Within r2SCAN, Ni7B3 (P63mc) is found to have a formation energy of -0.26 eV atom⁻¹. In experiments on ZnGeN2 (Pna21), the volume is 11.40 Å³/atom (diffraction). Within HSE06, orthorhombic ZnGeN2 (Pna21) is found to have a volume per atom of 11.4 A^3/atom. Within diffusion Monte Carlo on cohesion (with LDA's fixed nodes, against r²SCAN), the calcium scandium arsenide Ca3ScAs3 (R3c) is found to have a change in cohesive energy on going from DFT to diffusion QMC of -0.23 eV atom⁻¹. GdIr4Be intermetallic (Cmmm) was studied in r2SCAN, where its magnetization M equals 0.00 Bohr magnetons per atom. the potassium sodium chromium oxide KNaCrO4 (P3m1) was studied in r2SCAN, where its volume per atom equals 15.1 A^3/atom. Within PBE, the cesium gadolinium sulfide Cs5GdS4 (Pmmn) is found to have a crystallographic density D_x of 3.43 g/cm^3, a formation energy with respect to competing phases of 17 meV per atom and a cohesive energy of 3.29 eV atom⁻¹. PdSe5Si2 (Amm2) was studied in optB86b-vdW, where its formation energy equals -0.35 eV atom⁻¹. Pb2FeO3Cl (P2/m) was studied in PBE+U, where its calculated band gap E_g equals 1.32 eV.